| formula | space group | case | functional | remark | maximum zone-center phonon frequency (no LO-TO splitting) [cm^-1] | lab value |
|---|---|---|---|---|---|---|
| Y2AsSe | Pmmn, No. 59 | - | r2SCAN meta-GGA | without LO-TO splitting | 219 | - |
| YScAl2N4 | C2/m | - | DFT (PBEsol) | without LO-TO splitting | 666 | - |
| NiCu2Si | I-4m2, No. 119 | - | DFT (PBEsol) | without LO-TO splitting | 294 | - |
| InAl2GaAsBi3 | Pm, No. 6 | - | PET-MAD-S 1.6 (machine-learned potential) | without LO-TO splitting | 311 | - |
| NaRuF6 | R-3 | -1% biaxial strain in the (0001) plane | PET-OMat-S (machine-learned potential) | doubtful: it relaxed to a cell whose proportions differ from the given one's by over 8%; without LO-TO splitting | 632 | - |
| ordered Zn0.5Cd0.5O | P4/mmm, No. 123 | +3.6% uniaxial deformation along [001] | MACE-MPA-0 (machine-learned potential) | without LO-TO splitting | 403 | - |
| CsRbSn2O3 | R-3m | -0.8% biaxial strain in the (10-10) plane | HSE06 hybrid DFT | without LO-TO splitting | 701 | - |
| Mn4Fe3Ni | P4/mmm, No. 123 | - | DFT (PBEsol) | without LO-TO splitting | 287 | - |
| Sb4Se2S | R-3m, No. 166 | pressurized to 1.5 GPa | rVV10 | without LO-TO splitting | 206 | - |
| K2YO6I | Fm-3m, No. 225 | - | HSE06 hybrid DFT | without LO-TO splitting | 816 | - |
| LaTa2Ir2 | I4/mmm, No. 139 | - | DFT (PBEsol) | without LO-TO splitting | 201 | - |
| Hf2W3Mn | R-3m, No. 166 | fixed Hf2Cr3Mn cell | r2SCAN meta-GGA | without LO-TO splitting | 412 | - |
| TiNbC2 | Pmm2, No. 25 | fixed WNbC2 cell | MACE-MPA-0 (machine-learned potential) | without LO-TO splitting | 559 | - |
| TiMo3 | Fm-3m | - | HSE06 hybrid DFT | without LO-TO splitting | 310 | - |
| LiZn2GaS4 | I-42m, No. 121 | pressurized to 10 GPa | r2SCAN meta-GGA | without LO-TO splitting | 519 | - |
| HgPb3S3Se | Pmmm | - | r2SCAN meta-GGA | without LO-TO splitting | 201 | - |
| InSe | Pnnm | - | r2SCAN meta-GGA | without LO-TO splitting | 235 | InSe (gamma (layered), R3m): highest zone-centre phonon = 227 cm⁻¹ (Raman) |
| SnSiO4 | P2/c | - | r2SCAN meta-GGA | without LO-TO splitting | 857 | - |
| KAgGeCl6 | F-43m, No. 216 | - | HSE06 hybrid DFT | without LO-TO splitting | 333 | - |
| Sn3S4Se2 | P3m1, No. 156 | - | rVV10 | without LO-TO splitting | 314 | - |
| MgTe (magnesium telluride) | P42/mnm, No. 136 | - | r2SCAN meta-GGA | without LO-TO splitting | 278 | - |
| Hf2N2Se | P63/mmc | - | DFT-LDA | without LO-TO splitting | 637 | - |
| LaPdZnSi2 | I-4m2 | on the lattice of LaPdZnGe2 | HSE06 hybrid DFT | without LO-TO splitting | 345 | - |
| CuAgCoBr4 | I-4 | +1.5% uniaxial strain along [110] | r2SCAN meta-GGA | without LO-TO splitting | 234 | - |
| MgYScPt2 | I-4m2, No. 119 | +1.5% (001) biaxial strain, out-of-plane dimension fixed | PET-OMat-S (machine-learned potential) | without LO-TO splitting | 319 | - |
| AgSnSb2 | Cmmm, No. 65 | - | PET-MAD-S 1.6 (machine-learned potential) | without LO-TO splitting | 140 | - |
| Al2GeTe | I-42d, No. 122 | - | PET-MAD-S 1.6 (machine-learned potential) | without LO-TO splitting | 393 | - |
| In2PbGeTe2 | Cm | +3% biaxial strain in the (001) plane, other dimensions held | r²SCAN+rVV10 | doubtful: differences from other cells or methods may come from unequal k-meshes, smearings or other settings; without LO-TO splitting | 217 | - |
| ZrNi2P2 | I4/mmm, No. 139 | - | r2SCAN meta-GGA | without LO-TO splitting | 445 | - |
| LiVCoAl | F-43m | +1.2% biaxial strain in the (001) plane | PET-OMat-S (machine-learned potential) | without LO-TO splitting | 502 | - |
| TlGeSbCl6 | P312, No. 149 | - | PET-OMat-S (machine-learned potential) | without LO-TO splitting | 237 | - |
| YCoIrGe2 | I-4m2 | - | DFT (PBEsol) | without LO-TO splitting | 288 | - |